* Na3LiW2Mo4Se8 (P-1), (010) surface: r2SCAN (remark: may be polar) surface energy per unit area 0.56 J/m^2
* Y₄PtTe₅ (C2/m, No. 12): HSE06 calculated smallest direct band-gap energy E_g,dir 0.16 eV, calculated band gap in the presence of spin-orbit coupling 0.00 eV
* Cu3VTe4 (P3m1): r2SCAN+rVV10 maximum local magnetic moment 2.30 μB, saturation magnetic polarisation J_s 0.00 T, absolute DOS spin polarization at E_F 0.00 %, ferromagnetic stabilization energy relative to the lowest competing magnetic order -17 meV per magnetic atom
* AlNbN₂ (P6₃/mmc, No. 194): the study of doping limits (r2SCAN, against HSE06's band edges) n-type pinning energy below the CBM 0.32 eV
* Al₅C₃N (P6₃/mmc, No. 194): HSE06 with spin-orbit coupling calculated bandgap energy 2.31 eV; vs expt.: Al5C3N (alloy, P63/mmc): band gap 2.2 eV
* Mg₈PtCd₇Sn₁₆P₃₂ (P-4, No. 81): HSEsol mean atomic volume 24.4 Å^3/atom
* OsPt2Sb2As2Te2 (Pca21): r2SCAN+rVV10 D_calc 10.83 g cm⁻³, E_compound − E_competing phases 50 meV/atom, cohesive energy (E_coh) 4.53 eV atom⁻¹
* HgCdGeSiP₄ (I-4, No. 82): r2SCAN enthalpy of formation -0.15 eV atom⁻¹
* CuMg₁₃HfTaMo₄N₂₀ (P2₁, No. 4): r2SCAN D_calc 4.53 g cm⁻³, E_compound − E_competing phases 64 meV/atom, cohesive energy (E_coh) 4.98 eV atom⁻¹
* orthorhombic PdS₂ (Pbca, No. 61): r2SCAN mean atomic volume 20.1 Å^3/atom; vs expt.: volume 18.99 Å³/atom (diffraction)
* PdPtGa₂ (Fm-3m, No. 225): r2SCAN magnetic moment per atom 0.00 Bohr magnetons per atom
* B2 ScAl, Vac(Sc)× defect: r2SCAN change in net spin moment caused by a single vacancy 0.00 μB
* Ta₂W₉As (P4/nmm, No. 129): PBEsol enthalpy of formation -0.05 eV atom⁻¹
* Na₅TaWSe₈ (P-4, No. 81): r2SCAN+rVV10 magnetic moment per atom 0.00 Bohr magnetons per atom
* Pt9As6Te2 (Fm-3m): r2SCAN+rVV10 D_calc 11.54 g cm⁻³, E_compound − E_competing phases 136 meV/atom, cohesive energy (E_coh) 4.89 eV atom⁻¹, density of states at the Fermi energy 0.27 per eV per atom
* (001)-oriented Pd₂Al surface (I4/mmm, No. 139): r2SCAN surface energy per unit area 1.45 J/m^2
* CdIn₃₁P₃₁Te (R3m, No. 160): r2SCAN+rVV10 magnetic moment per atom 0.00 Bohr magnetons per atom
* CsHf₁₆Si₁₆Sb₉Te₇ (Cm, No. 8): r2SCAN+rVV10 weighted surface energy of the Wulff shape 0.42 J/m^2, Wulff area ratio A_{hkl}/A_total for the dominant form 76 %, flatness of the Wulff polyhedron 6.76, crystal elongation from the Wulff construction 1, equilibrium crystal shape (ECS) sphericity Ψ 0.54, formation energy of a 5 nm nanoparticle -0.535 eV atom⁻¹
* CdSb2O6 (P42/mnm): the study of doping limits (r2SCAN, against HSE06's band edges) n-type pinning energy below the CBM -1.05 eV, p-type dopability limit above the valence band edge 1.91 eV
* (101)-oriented NaCu₄Cd₂Ga₅ surface (P4/mbm, No. 127): r2SCAN E_vac − E_F 4.05 eV
* Er₂Pd₂O₇ pyrochlore: r2SCAN D_calc 8.57 g cm⁻³, E_compound − E_competing phases -117 meV/atom
* (11-20)-oriented W₂Mo₂C₃O₂ surface (R-3m, No. 166): r2SCAN surface energy per unit area 3.37 J/m^2
* CoTi₃TaO₁₀ (C2/m, No. 12): r2SCAN mean atomic volume 11.3 Å^3/atom
* SrCa3Ti4O12 (Pm): r2SCAN E_ST(h⁺) 0.47 eV, self-trapped hole level depth 1.31 eV